DFT results

PBEsol run on NiCu2Al3 (P4/mmm) finished: volume = 12 Å³ per atom
HSE06 run on Mn2B3 (Cmcm), spins alternating (001) planes finished: density of states within about 0.2 eV of the Fermi level = 0.265 states/eV per atom, largest spin moment on one atom = 2.929 μB
PBEsol run on FePb4 (P4/mcc), on the lattice of FeSn4 finished: computed band gap = 0.0 eV
TM run on Y2Rh5P2 (P4/mmm) (remark: doubtful) finished: density of states within about 0.2 eV of the Fermi level = 0.479 states/eV per atom
PET-OMAD-S (machine-learned potential) run on B4NP2As (Pm) finished: volume = 10 Å³ per atom
r2SCAN+rVV10 run on Si2H2Cl4 (P2_1/c), +1.5% uniaxial strain along [001] finished: volume = 23 Å³ per atom
revPBE0 run on Ge-III, +3% biaxial strain in the (100) plane, other dimensions held finished: computed band gap = 1.3 eV
EAM (force field) run on W2NiAl3 (R-3m) (remark: doubtful: it relaxed to a cell whose proportions differ from the given one's by over 8%) finished: shear modulus (Hill average) = 59.46 GPa, Young's modulus (Hill average) = 160.4 GPa, elastic constant C11 = 252.8 GPa, elastic constant C12 = 137.0 GPa, elastic constant C13 = 134.2 GPa, elastic constant C33 = 272.4 GPa
PBEsol run on Be2Cd3SSe4 (I-4m2), -1.5% biaxial strain in the (001) plane finished: volume = 22 Å³ per atom
vdW-DF-cx run on cubic AlN (F-43m), at 3 GPa (remark: doubtful) finished: hole mass (harmonic mean over directions) = 0.674 m_e
HSE06+D3(BJ) run on C28H22O2S4 (P2_1/c), at 2 GPa (remark: without LO-TO splitting) finished: highest zone-center phonon = 3284 cm⁻¹
PET-OMat-S (machine-learned potential) run on LaNiSb (P6_3/mmc) finished: formation energy = -0.9 eV per atom
rSCAN run on Si4Ge3Sn (Amm2), at 1 GPa finished: volume = 23 Å³ per atom
BEEF-vdW run on D024 TiNi3 finished: formation energy = -0.5 eV per atom; vs lab value: formation enthalpy -169 kJ/mol (by direct synthesis calorimetry)
r2SCAN run on Ga4AlAsP4 (Imm2), +6.75% shear strain between [100] and [010] finished: computed band gap = 1.4 eV
r2SCAN+rVV10 run on Sr2BiSbO2Te3 (Cm) (remark: doubtful) finished: electron effective mass = 0.31 electron masses
PET-OMAD-S (machine-learned potential) run on TaZn7 (Fm-3m) (remark: without LO-TO splitting) finished: highest zone-center phonon = 223 cm⁻¹
HSE06 run on Cr2CoGe (P4/mmm) finished: density of states within about 0.2 eV of the Fermi level = 0.503 states/eV per atom, mean Fermi velocity = 3.779 10⁵ m/s
HSE06 run on Zr2HfS2Se4 (P3m1), +1.5% biaxial strain in the (0001) plane finished: computed band gap = 1.2 eV
PET-OMAD-S (machine-learned potential) run on Sn3SSeTe (C2), C2 order with 71% unlike pairs (remark: doubtful) finished: highest zone-centre vibration of the computed cell = 159.5 cm⁻¹, energy relative to the Imm2 order = -2.218 meV/atom
r2SCAN run on Ta5TiSi8 (Amm2) finished: density of states within about 0.4 eV of the Fermi level = 0.383 states/eV per atom
r2SCAN run on Y2Re2CSi2 (C2/m), at 6 GPa finished: lattice constant a = 10.78 Å, lattice constant b = 3.947 Å, lattice constant c = 6.833 Å, density = 8.892 g/cm³, mean distance to the nearest neighbour = 2.263 Å, shortest distance from Si to its first shell of neighbours = 2.427 Å
HSE06 run on PtS2 (P6_3mc) finished: electron effective mass = 0.33 electron masses
GFN1-xTB (tight binding) run on 3R-WS2 (remark: doubtful: it relaxed to a cell whose proportions differ from the given one's by over 8%) finished: hole mass (harmonic mean over directions) = 0.601 m_e; vs lab value: WS2 (single layer, P63/mmc): hole mass 0.4 m_e (monolayer, film, 110 K, ARPES)